First-principles data

With PBE+D3(BJ), we obtain for AlB3N3Sb (Pmm2) a cell volume per atom of 12.4 Å^3/atom. Calculations on InGa₃P₃As (Cm) with GFN1-xTB (tight binding) yield a cell volume per atom of 23.3 Å^3/atom. Calculations on ordered MgS₀.₅Se₀.₅ (P3m1) with PBE+D3(BJ) yield a cell volume per atom of 24.5 Å^3/atom. With PBE, we obtain for Ge₂HfSnO₆ (I4mm) (at 6 GPa) a cell volume per atom of 13.2 Å^3/atom. With LDA, we obtain for rock-salt ZnO (Fm-3m) a cell volume per atom of 9.5 Å^3/atom. Experimentally, ZnO (P63mc) has a volume of 11.80 Å³/atom (diffraction). With PET-OMat-S (machine-learned potential), we obtain for WRu₄Ir (Amm2) a cell volume per atom of 14.3 Å^3/atom. Calculations on FeCoB₂ (P2₁/m) with MACE-MPA-0 (machine-learned potential) yield a cell volume per atom of 7.8 Å^3/atom. Calculations on W₂TaN₃ (Immm) with SevenNet-0 (machine-learned potential) yield a cell volume per atom of 10.5 Å^3/atom. With PBEsol, we obtain for Au₃Ag₂In₂Sb₃ (C2/m) a cell volume per atom of 22.9 Å^3/atom. With PBE, we obtain for Nd₃MnAlS₇ (P6₃) a cell volume per atom of 22.2 Å^3/atom. Calculations on ordered Ta₀.₄Nb₀.₆As (C2/m) (at 3 GPa) with r2SCAN yield a cell volume per atom of 18.4 Å^3/atom. With PBEsol, we obtain for Sc₂Al₃BN₆ (Cm) a cell volume per atom of 10.7 Å^3/atom. Calculations on SnSi₂Ge₃ (Imm2) (-2.4% biaxial strain in the (001) plane) with PBEsol yield a cell volume per atom of 22.7 Å^3/atom. Calculations on In₇N₂P₃As₂ (Cm) with GFN1-xTB (tight binding) yield a cell volume per atom of 23.5 Å^3/atom. With MACE-MPA-0 (machine-learned potential), we obtain for ZnIn2Se4 (Fd-3m) a cell volume per atom of 25.7 Å^3/atom. When ZnIn2Se4 (I-4) is measured, the volume is 26.60 Å³/atom (diffraction). Calculations on Hf5CN4 (R-3m) (-1.6% biaxial strain in the (0001) plane) with PBE yield a cell volume per atom of 11.6 Å^3/atom.